Formula & Symmetry & Theory & Volume [Å³/atom] & expt. \\
\hline
MoAl$_{2}$O$_{6}$ & #136 & DFT-r2SCAN & 9.6 & - \\
InCa$_{2}$N & #63 & DFT-r2SCAN & 21.9 & volume 22.16 Å³/atom (diffraction) \\
ordered Mg$_{0.25}$Cd$_{0.5}$Zn$_{0.25}$Te & #82 & DFT-r2SCAN & 33.1 & - \\
Bi$_{2}$Ba$_{2}$O$_{2}$Te$_{3}$ & #12 & r²SCANh & 30.7 & - \\
ordered Pd$_{3}$Ga$_{0.5}$Al$_{0.5}$ & #123 & DFT-r2SCAN & 14.6 & - \\
Hg$_{3}$Tl$_{2}$Te$_{4}$ & #15 & r²SCAN+rVV10 & 32.4 & volume 31.42 Å³/atom (293 K, diffraction) \\
SrV$_{2}$P$_{2}$O$_{8}$F$_{2}$ & #1 & r²SCAN+U & 12.2 & - \\
Ga$_{2}$SiTe & #122 & DFT-r2SCAN & 25.8 & - \\
InNa$_{5}$S$_{4}$ & #11 & r²SCAN+rVV10 & 22.7 & - \\
Bi$_{2}$Ge$_{3}$Te$_{6}$ & #160 & vdW-DF-cx & 29.7 & volume 28.37 Å³/atom (diffraction) \\
Ti$_{6}$CN$_{3}$ & #11 & DFT-r2SCAN & 11.1 & - \\
Zn$_{3}$Ca$_{3}$Te$_{2}$O$_{12}$ & #230 & r²SCANh & 12.3 & volume 12.60 Å³/atom (diffraction) \\